{"compound": "Hg2Sn2S3Te", "space_group": "P4mm", "method": "DFT-r2SCAN", "formation energy [eV per atom]": -0.22}
{"compound": "Hf2Mn", "space_group": "C2/m, #12", "method": "PET-OMat-S (machine-learned potential)", "formation energy [eV per atom]": -0.04}
{"compound": "Co2IrNi2Al5", "space_group": "Amm2, #38", "method": "DFT-r2SCAN", "remark": "doubtful: it includes the strain energy of another functional's geometry", "formation energy [eV per atom]": -0.67}
{"compound": "MgNb2Pt9", "space_group": "P4/mmm", "method": "DFT (LDA)", "remark": "doubtful: it includes the strain energy of another functional's geometry", "formation energy [eV per atom]": -0.69}
{"compound": "Ga3In4As4Sb3", "space_group": "R3m", "method": "SOGGA11", "formation energy [eV per atom]": -0.09}
{"compound": "Lu2VNiO6", "space_group": "R-3, #148", "method": "DFT-r2SCAN", "formation energy [eV per atom]": -2.92}
{"compound": "Ca5Au4Pb", "space_group": "P4/mmm", "method": "DFT-r2SCAN", "formation energy [eV per atom]": -0.80}
{"compound": "CaPt2GaSi", "space_group": "P4/nmm, #129", "method": "DFT-r2SCAN", "formation energy [eV per atom]": -1.01}
{"compound": "KPtH3", "space_group": "P63/mmc, #194", "method": "DFT-HSE06", "formation energy [eV per atom]": -0.28}
{"compound": "LaZr7Si8", "space_group": "Cm, #8", "method": "DFT-PBEsol", "formation energy [eV per atom]": -0.92}
{"compound": "CoPt6In", "space_group": "P4/mmm", "method": "DFT (LDA)", "remark": "not the ground state", "formation energy [eV per atom]": -0.18}
{"compound": "Pb3Sn2SeTe4", "space_group": "Imm2, #44", "method": "DFT-PBEsol", "formation energy [eV per atom]": -0.36}
{"compound": "Mo4Ag", "space_group": "I4/m", "method": "DFT (LDA)", "formation energy [eV per atom]": 0.34}
{"compound": "D03 Fe3Al", "method": "optB88-vdW", "remark": "doubtful: it includes the strain energy of another functional's geometry", "formation energy [eV per atom]": -0.18, "measured": "formation enthalpy -78 kJ/mol (assessed experimental data)"}
{"compound": "TlGaSeTe", "space_group": "P-6m2, #187", "method": "HSE06+D3(BJ)", "remark": "doubtful: it includes the strain energy of another functional's geometry", "formation energy [eV per atom]": -0.26}
{"compound": "GeSnC", "space_group": "I-4m2, #119", "method": "DFT (LDA)", "remark": "doubtful: it includes the strain energy of another functional's geometry", "formation energy [eV per atom]": 0.75}